First-principles data

Task: estimate the PBE result for AgCrS2 (R3m).
Answer: largest atomic spin magnetic moment 2.810 μB
In experiments on it, the ordered moment is 2.66 μB (for Cr, at 1.5 K, by neutron diffraction, on a powder).

Q: What does PBEsol give for molybdenum-site niobium in a sheet of zirconium(IV) molybdate (16.7% Nb doping) (remark: doubtful: the cells may differ in a second way, such as a distortion that only some of them made, so their differences needn't come from the stated change)?
A: The largest atomic spin magnetic moment is 0.335 μB.

Q: What does HSE06 give for an isolated sheet of monoclinic cobalt nickel oxide CoNiO4 (P2/m) (thickness of 3 layers)?
A: The largest atomic spin magnetic moment is 1.050 μB.

Q: What does PBE give for lead-site indium in tetragonal perovskite lead(II) titanate (16.7% In doping) (remark: doubtful)?
A: The largest atomic spin magnetic moment is 0.169 μB.

Q: What does r2SCANh give for an isolated sheet of orthorhombic Cr3InO4Cl4 (Pmm2) (layer count 1)?
A: The largest atomic spin magnetic moment is 2.511 μB.

Q: What does WC give for rhombohedral titanium bismuth ruthenium oxide TiBiRu2O6 (R3)?
A: The largest atomic spin magnetic moment is 0.452 μB.

Q: What does LDA give for cubic barium ruthenium tin oxide Ba2RuSnO6 (Fm-3m)?
A: The largest atomic spin magnetic moment is 1.026 μB.

Q: What does PBEsol0 give for CuZn2As2O8 (P-1)?
A: The largest atomic spin magnetic moment is 0.754 μB.

Q: What does HSE06 give for monoclinic tungsten molybdenum chromium nitride W2MoCrN4 (Cm)?
A: The largest atomic spin magnetic moment is 2.504 μB.

Q: What does PBEsol give for gamma-HMnO2 (P2_1/c) (remark: not the ground state; doubtful: the moment doesn't fit the electron count, so bands are partly filled on this k-mesh)?
A: The largest atomic spin magnetic moment is 3.670 μB.

Q: What does r2SCAN give for hexagonal Mg-Gd-Ga compound MgGdGa(10-10) surface (P-62m) (18.8 Å thick film)?
A: The largest atomic spin magnetic moment is 7.286 μB.

Q: What does PBE+D3(BJ) give for molybdenum-site bismuth in 2H-moly disulfide (P6_3/mmc) (1-in-8 doping, with +1% equibiaxial strain parallel to (0001))?
A: The largest atomic spin magnetic moment is 0.197 μB.

Task: estimate the revPBE result for CuCrS2 (R3m).
Answer: largest atomic spin magnetic moment 2.900 μB
Experiment gives it an ordered moment of 2.37 μB (for Cr, by neutron diffraction).

Q: What does PBEsol give for cubic FeKRb2F6?
A: The largest atomic spin magnetic moment is 3.906 μB.

Q: What does LDA give for orthorhombic manganese nickel fluoride MnNiF4 (Cmmm)?
A: The largest atomic spin magnetic moment is 4.397 μB.

Q: What does PBE give for a neutral hydrogen interstitial in cubic V-Pt compound VPt3 (Pm-3m) (cell size N_atoms = 32) (remark: doubtful)?
A: The largest atomic spin magnetic moment is 1.275 μB.